Simulation summary

Crystal & Space group & System & lab value & Method & Remark & Result \\
\hline
In$_{2}$Cu$_{2}$NiPdZr$_{2}$ & P$\bar{4}$m2, no. 115 & Co$_{Ni}$ center, 1 in 4 & - & DFT-PBEsol & - & lattice constant a 4.482 Å; lattice constant c 6.420 Å; mean distance from the doped site to its 8 nearest neighbours 2.721 Å; change in volume per atom -0.025 % \\
AcSCl & F-43m & - & - & PET-OMat-S (machine-learned potential) & - & volume 29.3 Å³/atom \\
(100)-oriented MoTa$_{3}$ surface & P2$_{1}$/m, no. 11 & 10.6 Å film & - & r2SCAN+SOC & doubtful: it includes the strain energy of another functional's geometry & surface energy 3.07 J/m2 \\
(100)-oriented Ni$_{5}$Pt$_{4}$ surface & I4/mmm, no. 139 & 11.7 Å film & - & DFT-PBEsol & - & density of states within about 0.2 eV of the Fermi level 1.662 states/eV per atom; spin polarisation near the Fermi level -57.45 %; largest spin moment on one atom 0.856 μB \\
(010)-oriented Ga$_{2}$Zn$_{6}$Mg surface & Immm, no. 71 & 11.1 Å film & - & DFT-HSE06 & doubtful: it includes the strain energy of another functional's geometry & surface energy 0.83 J/m2 \\
(100)-oriented InCu$_{8}$ surface & I4/mmm, no. 139 & 11.6 Å film & - & BEEF-vdW & - & work function 4.58 eV \\
(110)-oriented NiTi$_{2}$ surface & I4/mmm, no. 139 & 12.6 Å film & - & DFT-r2SCAN & - & work function 3.94 eV \\
α-CdP$_{2}$ & - & Au$_{Cd}$ center, 25% Au & - & DFT-r2SCAN & - & lattice constant a 9.871 Å; lattice constant b 5.435 Å; lattice constant c 5.042 Å; mean distance from the doped site to its 4 nearest neighbours 2.454 Å; change in volume per atom -3.707 % \\
(010)-oriented BaO$_{6}$Cl$_{2}$ surface & Fdd2, no. 43 & 10.0 Å film & - & DFT-PBEsol & - & surface energy 0.18 J/m2 \\
V4CrMo4 & C2/m & - & - & DFT-r2SCAN & - & volume 14.1 Å³/atom \\
HfTeH2 & R3m & (11-20) surface, 5.3 Å film & - & DFT-PBEsol & - & surface energy 0.83 J/m2 \\
(100)-oriented TaCuRb$_{2}$S$_{4}$ surface & Fddd, no. 70 & 5.5 Å film & - & HSE12s+SOC & - & calculated band gap 1.15 eV \\
SrNi2TeO6 & R3 & neutral Te vacancy, 40-atom cell, from the pure elements & - & r2SCAN+rVV10 & doubtful: a label or description may not fit the structure that was computed & defect formation energy 5.34 eV \\
(11$\bar{2}$0)-oriented La$_{2}$UO$_{6}$ surface & P$\bar{3}$m1, no. 164 & 5.9 Å film & - & DFT-HSE06 & - & calculated smallest direct gap 3.630 eV \\
Sn$_{4}$Ir$_{4}$Ca$_{3}$ & I$\bar{4}$2m, no. 121 & - & - & r2SCAN-L & - & density of states within about 0.4 eV of the Fermi level 0.457 states/eV per atom \\
gamma-AlTi & P4/mmm, no. 123 & Ba$_{Ti}$ center, 1 in 16 & - & SevenNet-0 (machine-learned potential) & - & substitution energy 3.72 eV \\
CdSb$_{2}$O$_{6}$ & P$\bar{3}$1m, no. 162 & neutral H$_{i}$ center, 27-atom cell, from the pure elements & - & DFT-r2SCAN & doubtful: it includes the strain energy of another functional's geometry & defect formation energy 0.58 eV \\
In$_{2}$Te$_{5}$ & C2/m, no. 12 & neutral V$_{Te}$ center (next to 4 Te), 35-atom cell & - & HSE06+D3(BJ) & - & calculated widest gap near the Fermi level 0.439 eV; calculated gap between filled and empty levels 0.439 eV; net spin moment of the cell 2 μB; largest spin moment on one atom 0.302 μB \\
Sr$_{8}$AsP$_{5}$ & I$\bar{4}$, no. 82 & Ca$_{Sr}$ center (site 1 of 2), 6.25% Ca & - & MGGAC & - & density of states within about 0.4 eV of the Fermi level 0.863 states/eV per atom \\
ZrMoSeTe3 & P3m1 & - & - & r2SCAN+SOC & - & density of states within about 0.4 eV of the Fermi level 0.332 states/eV per atom \\
Cu$_{2}$LaP$_{2}$ & - & thin film exposing the (10$\bar{1}$1) face, about 12 Å thick (on the ordered crystal's own axes), with Gd for the outermost La & - & DFT-PBEsol & - & density of states within about 0.2 eV of the Fermi level 0.563 states/eV per atom; spin polarisation near the Fermi level -3.35 %; largest spin moment on one atom 6.944 μB \\
(100)-oriented HgBa$_{2}$Sb$_{2}$ surface & Cmc2$_{1}$, no. 36 & 4.9 Å film & - & r2SCAN+SOC & doubtful: it includes the strain energy of another functional's geometry & surface energy 0.53 J/m2 \\
(110)-oriented AlFeMnNb surface & F$\bar{4}$3m, no. 216 & 8.3 Å film & - & DFT (LDA) & - & density of states within about 0.2 eV of the Fermi level 0.932 states/eV per atom; spin polarisation near the Fermi level -28.66 %; largest spin moment on one atom 2.318 μB \\
(110)-oriented AuRhMg$_{2}$ surface & P4/mmm, no. 123 & 13.7 Å film & - & r2SCAN+D3(BJ)-ATM & - & surface energy 1.49 J/m2 \\
BiSBr & P2$_{1}$/m, no. 11 & 2D form, 2 layers & bulk BiSBr (Pnma): optical gap 1.96 eV (optical absorption) & HISS & - & calculated band gap 2.50 eV \\
ZnO2 & Pa-3 & - & ZnO2 (Pa-3): band gap 4.5 eV (nanostructure, optical measurement) & DD-RSH-CAM & - & calculated widest gap near the Fermi level 6.683 eV; calculated gap between filled and empty levels 6.683 eV \\
Zn$_{2}$AgY$_{5}$ & Fmmm, no. 69 & Al$_{Zn}$ center, 1 in 8 & - & DFT-r2SCAN & - & lattice constant a 10.58 Å; lattice constant b 10.38 Å; lattice constant c 15.23 Å; mean distance from the doped site to its nearest neighbour 2.562 Å; change in volume per atom 0.447 % \\
Al$_{3}$AuY$_{3}$Si$_{2}$ & P31m, no. 157 & neutral Si$_{i}$ center, 27-atom cell, from the pure elements & - & PET-OMat-S (machine-learned potential) & - & defect formation energy 3.02 eV \\
ZnHg$_{2}$CdS$_{4}$ & P3m1, no. 156 & Sb$_{Cd}$ center, 1 in 4 & - & DFT-r2SCAN & - & lattice constant a 4.083 Å; lattice constant c 13.72 Å; mean distance from the doped site to its 4 nearest neighbours 2.673 Å; change in volume per atom 2.329 % \\
Co$_{5}$FeMn$_{6}$ & Immm, no. 71 & - & - & MEAM (force field) & - & lowest optical phonon at the zone centre (negative if imaginary) -27.12 cm⁻¹ \\
stibnite Sb2S3 & Pnma & - & band gap 1.7 eV (0 K) & DFT-PBEsol & - & calculated widest gap near the Fermi level 1.199 eV; calculated gap between filled and empty levels 1.199 eV \\
NiCu3Ru5 & Imm2 & - & - & DFT-r2SCAN & - & density of states within about 0.4 eV of the Fermi level 0.926 states/eV per atom; energy of mixing from NiCu8 and NiRu8 in the I4/mmm structure 111.0 meV/atom \\